1. α-Sr₂VO₄: r2SCAN+U heat of formation -3.0 eV per atom
2. Sc₄Al₂O₉ in P2₁/c: DFT-r2SCAN incompressibility 155 GPa
3. Cu4ZnAl in P3m1: the RPA on formation and cohesion (on r2SCAN's orbitals) formation energy in the random phase approximation -0.138 eV per atom, atomisation energy per atom within the random phase approximation (RPA) 3.03 eV per atom
4. Ti6Al2N in I4/mmm: DFT-r2SCAN (remark: the magnetic order is undecided) maximum atomic magnetic moment μ_max 0.10 μ_B, Js 0.06 T, magnitude of the spin polarization at the Fermi level 48 %, min(E_non-FM) − EFM 0.0 meV per magnetic atom
5. YbPdSn2 in Cmcm: DFT-r2SCAN incompressibility 75 GPa
6. ilmenite CdSnO3 in R-3: AFQMC on cohesion (with the RPA's size correction) cohesive energy from auxiliary-field quantum Monte Carlo 4.234 eV per atom, fraction of the cohesive energy due to electron correlation 47 %
7. Pr2Ni3Ge5 in Ibam, (121) surface, no spin: DFT-r2SCAN specific surface energy 1.2 J m⁻²
8. Sr2PbO4-type manganese orthogermanate: PBEsol+DMFT at 600 K, paramagnetic largest single-axis instantaneous local moment from dynamical mean-field theory 4.86 μ_B, largest long-lived local moment along one axis in paramagnetic DMFT 4.84 μ_B, DMFT band gap in the paramagnetic phase 3.08 eV
9. InGeTe₃ in P-31m: the RPA on formation and cohesion (on r2SCAN's orbitals) atomisation energy per atom within the random phase approximation (RPA) 2.85 eV per atom, formation energy in the random phase approximation -0.256 eV per atom
10. CaGeN2 in I-42d, (110) surface: DFT-r2SCAN specific surface energy 1.5 J m⁻²
11. W₂Al in P4₂/mnm, (111) surface: DFT-r2SCAN specific surface energy 2.9 J m⁻²
12. Th₃Pd₂Si₄ in C2/m: DFT-r2SCAN ρ_calc 8.95 g/cm^3, energy relative to competing phases -22 meV atom⁻¹, cohesive energy 5.93 eV per atom, density of states at the Fermi level 0.40 per eV per atom
13. ScMn6Sn6 in P6/mmm: DFT-r2SCAN (remark: the magnetic order is undecided) maximum atomic magnetic moment μ_max 3.57 μ_B, Js 0.00 T, magnitude of the spin polarization at the Fermi level 0.00 %, min(E_non-FM) − EFM -4 meV per magnetic atom; vs observed: ordered moment = 2.19 μB (for Mn, 2 K, neutron diffraction)
14. Ra₂NF in R-3m: DFT-r2SCAN shear modulus μ 21 GPa, elastic modulus (E) 56 GPa
15. potassium dihydrogen arsenate in Fdd2: DFT-r2SCAN incompressibility 27 GPa
16. CuCdGaS₃ in I-42d: DFT-HSE06 calculated Eg^dir 1.90 eV
17. MnSc₂Se₂S₂ in Imma: DFT-HSE06 calculated energy gap 2.0 eV
18. ordered ZnTe₀.₂S₀.₈ in I-4m2: DFT-r2SCAN cell volume per atom 21 A^3/atom
19. perovskite gadolinium orthogallate: DFT-HSE06 calculated Eg^dir 5.67 eV
20. double perovskite Sr₂AlSbO₆: the RPA on formation and cohesion (on r2SCAN's orbitals) formation energy in the random phase approximation -2.84 eV per atom, atomisation energy per atom within the random phase approximation (RPA) 5.21 eV per atom
21. ZrNiZn₄ in Pmma: DFT-r2SCAN net magnetic moment μ 0.0 μB/atom
22. LiSiB in P6₃mc: DFT-r2SCAN net magnetic moment μ 0.0 μB/atom
23. Bi₂GeTe₄ in R-3m: r2SCAN+rVV10 cell volume per atom 32 A^3/atom; vs observed: volume = 29.61 Å³/atom (diffraction)
24. perovskite CaTcO₃: DFT-r2SCAN heat of formation -2.4 eV per atom
25. Fe3Pt5 in Ibam: DFT-r2SCAN net magnetic moment μ 1.5 μB/atom
26. ScNi₅ in P6/mmm: DFT-r2SCAN net magnetic moment μ 0.3 μB/atom
27. Y3N2 in R-3m: DFT-r2SCAN shear modulus μ 49 GPa, elastic modulus (E) 126 GPa
28. CuScSe2 in C2/m: DFT-HSE06 calculated Eg^dir 1.56 eV, calculated electronic band gap Eg with SOC included 1.38 eV
29. BaCaVO(PO₄)₂ in P2₁/c: r2SCAN+U heat of formation -3.0 eV per atom
30. Zn₃Ga₂Te₆ in C2: DFT-r2SCAN heat of formation -0.5 eV per atom
31. MgFePt₆ in P4/mmm, transition: Curie: r2SCAN linear response Curie temperature TC in the mean-field approximation (linear-response method) 350 K, Curie-Weiss temperature from linear response 350 K, magnon bandwidth from linear-response theory 58 meV
32. KGaTe2 in I-42d, (102) surface: r2SCAN+rVV10 specific surface energy 0.4 J m⁻²